Calculated properties

Compound  Space group  Case  Method  Remark  Result  measured
Ti2Ga2O  R-3m  (01-12) facet  DFT-r2SCAN  -  surface formation energy 0.97 J m⁻²  -
Ba2Fe2GeO7  P21  -  r2SCAN+U  -  calculated minimum direct energy gap 2.99 eV  -
In4PbBi3  I4/mcm  (112) surface  r2SCAN+rVV10  perhaps lowered by a distortion  surface formation energy 0.49 J m⁻²  -
GaSiCN  P3m1  (10-10) facet  DFT-r2SCAN  may be polar  surface formation energy 2.46 J m⁻²  -
Hf4P2N3  R-3m  -  DFT-r2SCAN  -  shear modulus of elasticity 74 GPa; Young's modulus E 198 GPa  -
Zn2TiO4  I-42d  -  DFT-HSE06  -  formation enthalpy -2.23 eV atom⁻¹  Zn2TiO4 (Fd-3m): formation enthalpy -1650 kJ/mol (298 K, experimental value quoted from Kubaschewski's tables)
Cu7Al2O10  P-1  -  r2SCAN+U+rVV10  -  formation enthalpy -1.41 eV atom⁻¹  -
TaZnGa2  Cmmm  (111) surface  DFT-r2SCAN  -  work function φ 4.52 eV  -
AsS2  P21  (010) surface  r2SCAN+rVV10  -  surface formation energy 0.21 J m⁻²  -
BeGa2SnAs4  Pmn21  -  DFT-r2SCAN  -  ρ 5.24 g/cm3; energy relative to the most stable decomposition products 11 meV atom⁻¹; cohesive energy of the solid 3.37 eV atom⁻¹  -
Ti2AuN MAX phase  -  rich: N  DFT-r2SCAN  -  E_surf for the lowest-energy termination of the most easily formed face in the N-rich limit 1.69 J m⁻²; electron work function for the energetically most favorable surface orientation and termination in the nitrogen-rich limit 4.04 eV  -
RbK2Rh9In3Sn8  P-6m2  -  r2SCAN+rVV10  -  formation enthalpy -0.41 eV atom⁻¹  -